Calculated properties

Q: What does PBE give for NiSi2 [Fm-3m]?
A: The density of states within about 0.2 eV of the Fermi energy is 0.294 states/eV per atom and the average vF is 6.626 10⁵ m/s.

Q: What does r²SCAN+D3(BJ) give for Zn3InScO6 [R3m] (on the lattice of Zn3InAlO6)?
A: The hole effective mass (harmonic mean over directions) is 1.124 m_0.

Q: What does LDA give for Ga12P6BiSb4As [Cm, no. 8] (in the In12P6BiSb4As lattice)?
A: The calculated bandgap is 0.00 eV.

Task: estimate the PBEsol result for Ta3Nb3CN5 [Cm] (-0.8% biaxial strain in the (001) plane).
Answer: d_max from N to its first coordination shell 2.222 angstrom and perpendicular strain ε⊥ along the (001) normal 0.538 %

Q: What does LDA give for Ge2Sc2Te5 [P-3m1, no. 164] (remark: doubtful: it includes the strain energy of another functional's geometry)?
A: The formation energy per atom is -0.67 eV atom⁻¹.

Q: What does PBE give for CoAuC2Se2 [Pc, no. 7] (-1% (001) biaxial strain)?
A: The strain-induced change in total energy is 2.031 meV per atom and the mean in-plane stress σ∥ (positive = tensile) is -2.480 GPa.

Q: What does LDA give for 6H-SiC [P63mc] (started as P63mc (form 2)) (remark: doubtful: it includes the strain energy of another functional's geometry)?
A: The energy relative to the P63mc (form 1) phase is 0.09 meV per atom.

Q: What does revTPSS give for SnPbSSe [P3m1]?
A: The mean atomic volume is 27.4 Å³/atom.

Task: estimate the PBE result for Cu2SnP2Cl2 [Fmm2, no. 42].
Answer: mass density 3.944 g/cm^3, mean nearest-neighbour distance 2.346 angstrom, lattice parameter a 6.521 angstrom, b-axis lattice constant 7.503 angstrom, cell parameter along the c axis 13.04 angstrom and mean distance d_avg of the 4 nearest atoms from the Sn site 2.768 angstrom

Q: What does PBEsol give for Mg3PAs [Cmme, no. 67]?
A: The calculated Eg^dir is 0.581 eV.

Experiment gives SnTe (Fm-3m) a volume of 31.45 Å³/atom (diffraction).
Q: What does TPSS give for rock salt tin(II) telluride [Fm-3m, no. 225]?
A: The mean atomic volume is 32.6 Å³/atom.

Task: estimate the LDA result for LiNa5S6 [Amm2, no. 38].
Answer: formation energy per atom -0.95 eV atom⁻¹

Task: estimate the r2SCAN result for SnIn [C2/m] (remark: doubtful: the k-mesh, or the interpolation on it, may be too coarse).
Answer: density of states within about 0.4 eV of the Fermi energy 0.454 states/eV per atom

Q: What does LDA give for manganese chloride (MnCl2) [P-3m1, no. 164] (in the NiCl2 lattice)?
A: The lowest zone-centre optic mode frequency (negative when imaginary) is 173.9 cm^-1.

Task: estimate the PBEsol result for NbSiC2 [P3m1, no. 156].
Answer: bulk modulus B 200 GPa

Task: estimate the revPBE result for ordered Hf0.5Zr0.5O2 [P2_1, no. 4].
Answer: electron effective mass m* 1.52 m_0